First-principles data

formula  symmetry  case  method  remark  V/N [Å³ per atom]  expt.
Al2PAs  R3m  -0.5% biaxial strain in the (0001) plane  GFN1-xTB (tight binding)  -  21  -
CuCd₄Sb₃  P-6m2  at p = 1 GPa  PBEsol  -  24  -
CoPt₂Ni  Cm  uniaxial [100] strain of -1.5%  PET-OMat-S (machine-learned potential)  -  13  -
Hf₄Ti₃N₇  R-3m  uniaxial [0001] strain of +4.5%  PBEsol  -  11  -
HfTiO4  I-4m2  -  PBEsol  -  13  -
BeTe₃  P-42₁m  -  PET-OMat-S (machine-learned potential)  doubtful: it relaxed to a cell whose proportions differ from the given one's by over 8%  31  -
SrMnGa₄O₈  Imm2  -  PBE+U  -  13  -
Si₈C₇Ge  Pm  -  PBE  -  12  -
aluminum niobate  P-4m2  at p = 5 GPa  PBE  -  10  -
AuScGa2  Fm-3m  -  PBE  -  18  -
Pb₂TiSnO₆  Pmm2  at p = 6 GPa  MACE-MPA-0 (machine-learned potential)  -  13  -
NiCu₂Al₃  P4/mmm  -  r2SCAN  -  12  -
4H-silicon carbide  -  -  PET-MAD-S 1.6 (machine-learned potential)  -  10  SiC (R3m): volume 10.33 Å³/atom (diffraction)
Fe₂Co  R32  -0.75% equibiaxial strain in (0001)  PBEsol  -  10  -
PbSn3O4  Cm  at 2 GPa  rev-vdW-DF2  -  17  -
Cd₂SSe  P-4m2  +1.5% equibiaxial strain in (001)  Stillinger-Weber (force field)  -  27  -
GaBN₂  P3m1  -  r2SCAN  -  9  -
Al3NPAs  P3m1  -  PBEsol  -  18  -
Ti5Te4  I4/m  -  PBE  -  22  volume 21.65 Å³/atom (diffraction)
ZrTi₃N₄  Cmmm  -1.6% equibiaxial strain in (001)  r2SCAN  -  10  -
zirconium molybdate  P-3m1  -1.5% equibiaxial strain in (0001)  PBE+D3(BJ)  -  16  unstrained ZrMo2O8 (C2/c): volume 13.00 Å³/atom (diffraction)
InGa₂Sb₃  R3  -  MACE-MPA-0 (machine-learned potential)  -  32  -
Co₃Ni₃Cd₂C₂  P4mm  -  MACE-MPA-0 (machine-learned potential)  -  11  -
indium nitride  F-43m  -  PBE  -  16  InN (P63mc): volume 15.39 Å³/atom (diffraction)
InAlP₂  P-4m2  uniaxial [001] strain of -1%  PBEsol  -  23  -
In₂Ga₂SSe₃  P3m1  -  r2SCAN+D4  -  26  -
CuPt-ordered InGaAs₂  R3m  +1.6% equibiaxial strain in (0001)  PBEsol  -  26  -
TiV₂  Fd-3m  -  MEAM (force field)  -  15  -
technetium mononitride  P6₃/mmc  +1.2% equibiaxial strain in (0001)  PBE  -  10  -
B2 PtTi  -  -  PBEsol  -  15  volume 16.26 Å³/atom (diffraction)
GeSi₃C₃Sn  P3m1  -  GFN1-xTB (tight binding)  -  14  -
Pt6GeSi2  P31m  at 8 GPa  PBEsol  -  14  -